Task: estimate the optB88-vdW result for Ag_Pb in cubic SrYPb₆ (Fm-3m, cubic) (1 of 24 replaced).
Answer: electronic density of states near the Fermi level (within about 0.4 eV) 0.435 states/eV per atom

Q: What does r²SCAN+SOC give for As substituting for Si in LaCu2GeSi (I4mm) (1 in 5) (remark: doubtful: it includes the strain energy of another functional's geometry)?
A: The substitution energy is -0.48 eV.

Q: What does r2SCAN meta-GGA give for a neutral F vacancy (site 2 of 4) in GaF3 (Cmcm) (24-atom cell, Ga-rich)?
A: The formation enthalpy is 2.06 eV.

Q: What does HSE06 hybrid DFT give for Pb_Sn (site 1 of 2) in tetragonal MgZnSn₂As₄ (I-4, tetragonal) (1 of 10 replaced)?
A: The calculated max. energy gap near EF is 0.972 eV and the calculated HOMO-LUMO gap is 0.972 eV.

Task: estimate the HSE06 hybrid DFT result for a (001) film of Ag4Cu (about 11 Å thick ({103} on the underlying tetragonal axes), with Au for the outermost Ag).
Answer: calculated E_gap 0.00 eV

Q: What does DFT (PBEsol) give for Sn_In in rhombohedral Ca₃Pt₈In (R3m, rhombohedral) (1 of 4 replaced)?
A: The electronic density of states near the Fermi level (within about 0.4 eV) is 0.491 states/eV per atom.

Task: estimate the r²SCAN+rVV10 result for Ni_V in zircon-type yttrium orthovanadate (1 of 8 replaced).
Answer: calculated max. energy gap near EF 1.054 eV and calculated HOMO-LUMO gap 0.596 eV
In experiments on undoped YVO4 (I41/amd), the band gap is 3.78 eV (optical absorption).

Q: What does rev-vdW-DF2 give for Sr_Na in double perovskite Cs₂NaYbCl₆ (1 of 4 replaced)?
A: The electronic density of states near the Fermi level (within about 0.4 eV) is 0.402 states/eV per atom.

Task: estimate the PBEsol+DMFT result for a (10-10)-oriented surface of hexagonal Y₂Fe₃Si (P6₃/mmc, hexagonal) (4.4-Å-thick slab).
Answer: long-time d-shell moment in the paramagnet (maximum over sites) 2.322 μB and maximum equal-time d-shell moment 2.569 μB

Q: What does r2SCAN meta-GGA give for In_Si in orthorhombic MgCu₂SiS₂Se₂ (Fmm2, orthorhombic) (1 of 4 replaced)?
A: The lattice parameter a is 7.787 angstrom, the b-axis length is 7.878 angstrom, the cell length c is 10.80 angstrom, the average bond length at the dopant site (4 nearest neighbors) is 2.508 angstrom and the volume change per atom is 2.690 %.

Q: What does HSE06 hybrid DFT give for Sr6Co2C6P5N (Pm)?
A: The harmonic mean of the directional hole effective masses is 0.881 m_e and the enthalpy of mixing ΔH_mix from the P63/m end members Sr₃CoC₃N₃ and Sr₃CoC₃P₃ is 5.999 meV/atom.

Q: What does DFT (PBEsol) give for a (11-20)-oriented surface of hexagonal Sc₂CS (P6₃/mmc, hexagonal) (3.4-Å-thick slab)?
A: The calculated lowest direct band-gap energy E_dir is 1.298 eV.